DFT results

crystal; space group; system; method; remark; average volume per atom [Å³ per atom]; experiment
MnFe2Ge3; Cmmm; -; DFT (r2SCAN); -; 14.8; -
Cd₂MgSSe₂; P3m1, trigonal; -; DFT (r2SCAN); -; 26.8; -
Cd3HgSTe3; Pm; at 6 GPa; r2SCANh; -; 29.2; -
In₄NP₃; R3m, rhombohedral; -; GFN1-xTB (tight binding); -; 24.4; -
Zr₄TeSe₃; I4mm, tetragonal; -; r2SCAN+D3(BJ)-ATM; -; 22.1; -
Ta₃AlC₂; P6₃/mmc, hexagonal; uniaxially strained by +0.5% along [1-100]; PET-OMAD-S (machine-learned potential); -; 13.1; unstrained Ta3AlC2 (P63/mmc): volume 13.32 Å³/atom (293 K, diffraction)
Hf₆TaNbAl₄; C2/m, monoclinic; -; PET-OMAD-S (machine-learned potential); -; 18.7; -
Al2SiO5; Pnnm; -; DFT (r2SCAN); -; 10.7; volume 10.71 Å³/atom (295 K, diffraction)
NbRh5; Cmmm; -1.2% biaxial strain in the (001) plane; DFT-PBEsol; -; 13.8; -
Zn₃Al₅; Cmmm, orthorhombic; -; TM; -; 15.2; -
Cs₂MoF₅; P4/mmm, tetragonal; +1.5% isotropic strain within the (001) plane; r2SCAN+D3(BJ)-ATM; not the ground state; 23.2; -
TiSe₂; P4₂/mnm, tetragonal; -; GFN1-xTB (tight binding); doubtful: it relaxed to a cell whose proportions differ from the given one's by over 8%; 21.1; TiSe2 (P-3m1): volume 21.80 Å³/atom (diffraction)
Cd₂HgZnSTe₃; Amm2, orthorhombic; -; PBEsol+U; -; 30.0; -
CsK2H2F; Immm; -; DFT-PBEsol; -; 24.3; -
Zr₃PdPt₂Zn₃In₃; Imm2, orthorhombic; pressurized to 10 GPa; PET-OMAD-S (machine-learned potential); -; 16.4; -
Ba₂MoZnN; P4/mmm, tetragonal; -; BEEF-vdW; -; 27.5; -